Calculated properties

When a neutral Bi-on-Sb antisite in BiSbSe$_2$Te (R3m) (cell size N$_{atoms}$ = 35) is calculated with PBE+D3(BJ), the theoretical largest spacing between adjacent energy levels near the Fermi level is 0.367 eV and the theoretical gap between the highest occupied and lowest unoccupied levels is 0.367 eV. Experiment gives undoped BiSbSe2Te (alloy, R-3m) a band gap of 0.16 eV (300 K, onset of infrared transmittance). When the CsCd$_4$P$_3$(11$\bar{2}$0) surface (R$\bar{3}$m) (10.9 Å thick film) is calculated with DFT-r2SCAN, the ionization potential (IP) is 4.09 eV. We ran DFT-PBE on V$_2$CN (P4/mmm) and found that its density of states within about 0.4 eV of the Fermi energy is 0.688 states/eV per atom. When C49 TiSi2 (Cmcm) is calculated with DFT-r2SCAN, the density of states within about 0.2 eV of the Fermi energy is 0.252 states/eV per atom. When La$_3$Y$_3$Ta$_2$O$_{14}$ (Pm) is calculated with DFT-PBEsol, the theoretical bandgap is 3.49 eV. When the (010) surface of In2Ga2P3Bi (Cm) (8.2 Å film) is calculated with DFT (LDA) (remark: doubtful: it includes the strain energy of another functional's geometry), the surface energy per unit area is 0.59 J/m2. When CrSiTe$_3$ (R$\bar{3}$) is calculated with rVV10, the net spin moment is 0.60 μB/atom. Measurements on it find a saturation moment per atom of 0.572 μB (single crystal, 2 K, SQUID magnetometry). We ran DFT-r2SCAN on a neutral Co vacancy (site 1 of 2) in Co3NiSi8 (Cmmm) (24-atom cell, from the pure elements) and found that its formation energy is 2.71 eV.